{"compound": "yuanjiangite (SnAu)", "method": "DFT (PBEsol)", "ρλ figure of merit for basal-plane transport [10⁻¹⁶ Ω m²]": 10.34, "bulk resistivity × MFP, c direction [10⁻¹⁶ Ω m²]": 11.99}
{"compound": "TiZrSi4", "space_group": "C2/m", "system": "+1% biaxial strain in the (010) plane, other dimensions held", "method": "r2SCAN meta-GGA", "average distance from each atom to its closest neighbor [angstrom]": 2.529, "shortest Si–neighbor distance in the first coordination shell [angstrom]": 2.341, "maximum first-shell bond length around silicon [angstrom]": 2.914}
{"compound": "SnC7", "space_group": "Cm", "method": "GFN1-xTB (tight binding)", "remark": "doubtful: it relaxed to a cell whose proportions differ from the given one's by over 8%; without LO-TO splitting", "highest-frequency Γ mode without LO–TO splitting [cm^-1]": 1385}
{"compound": "W2S3Se", "system": "2D sheet", "method": "HSE06@PBE", "remark": "doubtful", "conduction band minimum below the vacuum level [eV]": 3.1}
{"compound": "ε-TiH2", "space_group": "I4/mmm", "system": "+1% biaxial strain in the (110) plane", "method": "r2SCAN meta-GGA", "remark": "without LO-TO splitting", "highest-frequency Γ mode without LO–TO splitting [cm^-1]": 1395}
{"compound": "SnZrSr2O6", "space_group": "P4/m", "system": "-1% biaxial strain in the (001) plane", "method": "DFT (PBEsol)", "cell volume per atom [Å3/atom]": 13}
{"compound": "rhombohedral bismuth ferrite", "space_group": "R3c", "system": "+0.5% biaxial strain in the (0001) plane", "method": "DFT (PBE)", "remark": "doubtful", "hole effective mass (harmonic mean over directions) [m0]": 3.400}
{"compound": "Mn2CdO3", "space_group": "C2/m", "system": "spins alternating (010) planes", "method": "DFT (PBEsol)", "remark": "doubtful", "D(E) averaged from about 0.4 eV below to about 0.4 eV above EF [states/eV per atom]": 0.179}
{"compound": "rutile cobalt(II) fluoride", "system": "-1.2% biaxial strain in the (001) plane", "method": "PBEsol+U", "largest local magnetic moment (spin contribution) [μB]": 2.742, "strain energy per atom [meV per atom]": 1.583, "mean biaxial stress (tension positive) [GPa]": -1.847, "measured": "unstrained CoF2 (P42/mnm): ordered moment 2.57 μB (for Co, at a low temperature)"}
{"compound": "Al4PN3", "space_group": "P-43m", "method": "PET-MAD-S 1.6 (machine-learned potential)", "theoretical Vickers hardness (Hv, empirical model) [GPa]": 15.27, "longitudinal wave velocity of the polycrystalline aggregate [km s⁻¹]": 10.10, "aggregate shear-wave velocity VS [km s⁻¹]": 5.826, "elastic Debye temperature θD [K]": 827.5}
{"compound": "TiPS3", "space_group": "C2/m", "method": "rev-vdW-DF2", "cell volume per atom [Å3/atom]": 19}
{"compound": "RuCo3Si4", "space_group": "R3", "system": "-2% biaxial strain in the (0001) plane", "method": "MACE-MPA-0 (machine-learned potential)", "cell volume per atom [Å3/atom]": 11}
{"compound": "SnZrSe4", "space_group": "C2/m", "system": "-1% uniaxial strain along [001]", "method": "r²SCAN+D3(BJ)", "lattice parameter a [angstrom]": 13.91, "b lattice parameter [angstrom]": 3.802, "unit cell dimension c [angstrom]": 6.622, "density ρ [g/cc]": 5.591, "average distance from each atom to its closest neighbor [angstrom]": 2.692, "shortest Se–neighbor distance in the first coordination shell [angstrom]": 2.686}
{"compound": "Pd3Co5Si2Ge2", "space_group": "Pmm2", "method": "DFT (PBE)", "maximum first-shell bond length around cobalt [angstrom]": 2.827}
{"compound": "Cd4SSeTe2", "space_group": "P3m1", "system": "+0.75% biaxial strain in the (0001) plane", "method": "MACE-MPA-0 (machine-learned potential)", "strain energy per atom [meV per atom]": 0.779, "mean biaxial stress (tension positive) [GPa]": 0.506}
{"compound": "Mn2KRb2F7", "space_group": "I4/mmm", "method": "PBE+U", "net magnetic moment μ [μB/atom]": 0.0}
{"compound": "SnAlW2Ti4", "space_group": "R-3m", "method": "SevenNet-l3i5 (machine-learned potential)", "lowest Γ-point phonon frequency excluding acoustic modes (imaginary reported as negative) [cm^-1]": 65.86}
{"compound": "bismuth oxyselenide", "space_group": "I4/mmm", "system": "-1.5% uniaxial strain along [001]", "method": "DFT (PBEsol)", "average Poisson strain [%]": 0.312}
{"compound": "GaSbSTe2", "system": "2D sheet", "method": "PBE+SOC", "remark": "doubtful", "conduction band minimum below the vacuum level [eV]": 5.2}
{"compound": "rhenium ditelluride", "system": "2D sheet, on the lattice of WTe2", "method": "DFT (PBE)", "net magnetic moment μ [μB/atom]": 0.3}
{"compound": "InCsCl4", "space_group": "P4_2/nmc", "method": "DFT (PBEsol)", "average electron effective mass [m0]": 0.60}
{"compound": "NbTa2Se2Te4", "space_group": "Cm", "method": "optB88-vdW", "cell volume per atom [Å3/atom]": 26}
{"compound": "In5P2As3", "space_group": "C2", "method": "HSE06 hybrid DFT", "computed E_gap [eV]": 0.8, "measured": "In5P2As3 (alloy, F-43m): band gap 0.79 eV (film, 77 K, photoluminescence)"}
{"compound": "SnZrPb2O6", "space_group": "I4/m", "method": "DFT (PBEsol)", "density ρ [g/cc]": 8.785, "average distance from each atom to its closest neighbor [angstrom]": 2.175, "lattice parameter a [angstrom]": 5.738, "unit cell dimension c [angstrom]": 8.272, "average Pb-site bond length (8 nearest neighbors) [angstrom]": 2.749}